| Crystal | Symmetry | System | Method | Result | measured |
|---|---|---|---|---|---|
| CsCl-type yttrium antimonide | - | - | r2SCAN | net moment 0.00 μB/atom | - |
| AgAl₃As₂Te₂ | #115 | - | Boltzmann equation in r²SCAN | share of the lattice thermal conductivity that is tunnelling between modes at 300 K by the Boltzmann equation in r2SCAN 3.41 %; ratio of the best direction's lattice thermal conductivity to the worst's at 300 K by the Boltzmann equation in r2SCAN 3.00; lattice thermal conductivity in its worst direction at 300 K by the Boltzmann equation in r2SCAN 1.19 W/(m K); mean width of the phonons, as a share of their frequency, at 300 K by the Boltzmann equation in r2SCAN 1.90 %; mean lattice thermal conductivity in r2SCAN at 300 K 2.77 W/(m K) | - |
| zircon-type lutetium phosphate | - | - | r2SCAN | volume 11.5 Å³/atom | volume = 11.45 Å³/atom (diffraction) |
| AgZnInTe₃ | #20 | (201)-oriented surface | r²SCAN+rVV10 | surface energy 0.46 J/m2 | - |